Simulation summary

Within r²SCAN, NaSbTeO6 (P-31c, #163) is found to have a ρ of 5.06 g/cm3, an energy above the convex hull of competing phases of -51 meV atom⁻¹ and a cohesive energy per atom of 4.01 eV/atom.
Within RPA, on RPBE's structures, the (11-20) surface of Ni2In2Sn (P3m1) (sites: 2) is found to have a CO adsorption energy (RPA) of -0.85 eV.
Within r²SCAN, Be3GePN5 (Pna21, #33) is found to have a ρ of 3.99 g/cm3, an energy above the convex hull of competing phases of 10 meV atom⁻¹ and a cohesive energy per atom of 5.26 eV/atom.
Hf3Ta3C5 (Cm, #8) was studied in r²SCAN, where its ρ equals 13.46 g/cm3, its energy above the convex hull of competing phases equals 18 meV atom⁻¹, its cohesive energy per atom equals 8.28 eV/atom and its DOS at EF equals 0.28 per eV per atom.
Li2BaSrP2 (P-3m1, #164) was studied in HSE06, where its calculated band gap equals 1.68 eV.
YPdIn2 (Cmcm, #63) was studied in r²SCAN, where its magnetization M equals 0.00 μB/atom.
Within HSE06+MBD-FI (on r²SCAN+U+rVV10's structures), Co2TaSbO6 (P-3, #147) (scheme: MBD-FI, parts: layers) is found to have a HSE06+MBD-FI exfoliation energy of 13.7 meV Å⁻².
Ba5V3O13 (P63/m, #176) was studied in r²SCAN+U, where its atomic volume equals 17.9 Å³ per atom.
Mg3ZnIn8S16 (P2/m, #10) was studied in HSE06, where its calculated band gap equals 1.93 eV.
Within r²SCAN+rVV10, a (001) slab of Cs3Mg2ZnAs3 (C2/m, #12) is found to have an ionization energy (IE) calculated with a semilocal XC functional of 1.34 eV and an E_vac − E_CBM (semilocal DFT) of 0.21 eV.
hexagonal Mg2Ni (P6222) was studied in r²SCAN, where its atomic volume equals 16.7 Å³ per atom. As measured, it has a volume of 17.25 Å³/atom (diffraction).
Within r²SCAN, ZrO2 (C2/m, #12) is found to have an atomic volume of 14.8 Å³ per atom. Measurements on ZrO2 (P21/c) find a volume of 11.88 Å³/atom (diffraction).
A (230) slab of CdZn3O4 (Pmn21, #31) was studied in r²SCAN, where its surface energy per unit area equals 1.08 J/m2.
La11Ni8Sb11 (C2, #5) was studied in r²SCAN+rVV10, where its magnetization M equals 0.00 μB/atom.
Within RPBE, the (0001) surface of Pd8InB (P3m1) (slab: large) is found to have a ΔE_C (RPBE) of 3.94 eV, a *CH3 adsorption energy ΔE from RPBE of 0.99 eV and a RPBE-calculated ΔE_ads(C) − ΔE_ads(CH3) of 2.95 eV.
Within HSE06, GaS (P-3c1, #165) is found to have a calculated band gap of 2.56 eV. As measured, GaS (phase not stated) has a band gap of 2.5 eV (indirect, bulk).